Calculated properties

According to r2SCAN+D3(BJ), YZnNS (space group R-3m) has a computed minimum direct band gap of 1.278 eV.

At the GW (G0W0@r2SCAN) level, Ga5P4Sb (space group I-4m2) shows a computed minimum direct band gap of 1.561 eV.

According to r2SCAN meta-GGA, K2Na2Se4Zr (space group No. 12) has a computed minimum direct band gap of 1.294 eV.

According to HSE06 hybrid DFT, BaLi2O4Sn (space group No. 121) has a computed minimum direct band gap of 4.421 eV.

At the DFT-LDA level, Ga3ScO6 (space group R-3) shows a computed minimum direct band gap of 2.911 eV.

At the HSE06 hybrid DFT level, BeS3Zn2 (space group No. 44) shows a computed minimum direct band gap of 4.141 eV.

According to evGW@r2SCAN, cubic LaAlO3 (space group Pm-3m) has a computed minimum direct band gap of 5.992 eV. As measured, LaAlO3 (R-3c) has a band gap of 5.6 eV (single crystal, optical measurement).

According to DFT-LDA, C2Na2Pd (space group No. 164) has a computed minimum direct band gap of 0.731 eV. Experiment gives it a smallest direct gap of 2.09 eV (powder, diffuse reflectance).

At the HSE06 hybrid DFT level, F6In2RbY (space group No. 146) shows a computed minimum direct band gap of 4.300 eV.

According to HSE06 hybrid DFT, BiCa2InS5 (space group No. 36) has a computed minimum direct band gap of 2.756 eV.

According to rSCAN, Ca2F2GeTe2 (space group No. 115) has a computed minimum direct band gap of 1.772 eV.

According to sX-LDA, CSi7 (space group No. 121) (pressure: 2.5 GPa) has a computed minimum direct band gap of 0.619 eV.

According to PBE0, Sr2SiGeO6 (space group P21) (on the lattice of Ba2SiGeO6) has a computed minimum direct band gap of 6.112 eV.

At the DFT (PBEsol) level, wurtzite MgTe (space group P63mc) shows a computed minimum direct band gap of 2.392 eV. As measured, it has a band gap of 3.49 eV (β, wurtzite, direct).

At the HSE06 hybrid DFT level, InSe2Y (space group No. 166) shows a computed minimum direct band gap of 2.114 eV.

At the DFT-LDA level, InScSeTe2 (space group No. 166) (in the BiScSeTe2 lattice) shows a computed minimum direct band gap of 0.866 eV.